Simulation summary

HSE06+BSE predicts that wurtzite BeO (P63mc) (biaxial ε_∥ = +0.75%, (11-20) plane) has a binding energy of the lowest zero-momentum exciton of 0.651 eV, a lowest optically allowed excitonic transition energy of 8.740 eV and a 589 nm refractive index with excitonic contributions included of 1.794. Experimentally, unstrained BeO (bromellite, P63mc) has a refractive index of 1.725. Experimentally, unstrained BeO (wurtzite, P63mc) has an exciton binding energy of 175 meV.
HSE06+BSE predicts that monoclinic LaBO3 (remark: doubtful) has a binding energy of the lowest zero-momentum exciton of 0.925 eV and a 589 nm refractive index with excitonic contributions included of 1.896. Experimentally, LaBO3 (Pnma) has a refractive index of 1.882 (at 589 nm, greatest principal value).
HSE06+BSE gives LuInNb2O8 (Cm) (remark: doubtful) a binding energy of the lowest zero-momentum exciton of 1.088 eV, a lowest optically allowed excitonic transition energy of 4.637 eV and a 589 nm refractive index with excitonic contributions included of 2.135.
G0W0+BSE gives Mg2TiO4 (C2/m) a binding energy of the lowest zero-momentum exciton of 1.241 eV, a lowest optically allowed excitonic transition energy of 3.994 eV and a 589 nm refractive index with excitonic contributions included of 1.988. Measurements on Mg2TiO4 (cubic, Fd-3m) find a refractive index of 1.959 (at 589 nm).
HSE06+BSE gives CsSbF6 (Fm-3m) a binding energy of the lowest zero-momentum exciton of 4.609 eV, a lowest optically allowed excitonic transition energy of 4.459 eV and a 589 nm refractive index with excitonic contributions included of 1.364. Experimentally, CsSbF6 (R-3) has a refractive index of 1.406 (powder, at 589 nm, along c, grain immersion in white light).
HSE06+BSE gives LuSbO4 (C2/m) (remark: doubtful) a binding energy of the lowest zero-momentum exciton of 0.842 eV, a lowest optically allowed excitonic transition energy of 3.911 eV and a 589 nm refractive index with excitonic contributions included of 1.888.
HSE06+BSE predicts that GeGa2O4 (Ama2) has a binding energy of the lowest zero-momentum exciton of 0.692 eV, a lowest optically allowed excitonic transition energy of 4.063 eV and a 589 nm refractive index with excitonic contributions included of 2.091.
HSE06+BSE predicts that CH4 (I-43m) (at 2 GPa) has a binding energy of the lowest zero-momentum exciton of 1.596 eV, a lowest optically allowed excitonic transition energy of 8.285 eV and a 589 nm refractive index with excitonic contributions included of 1.617.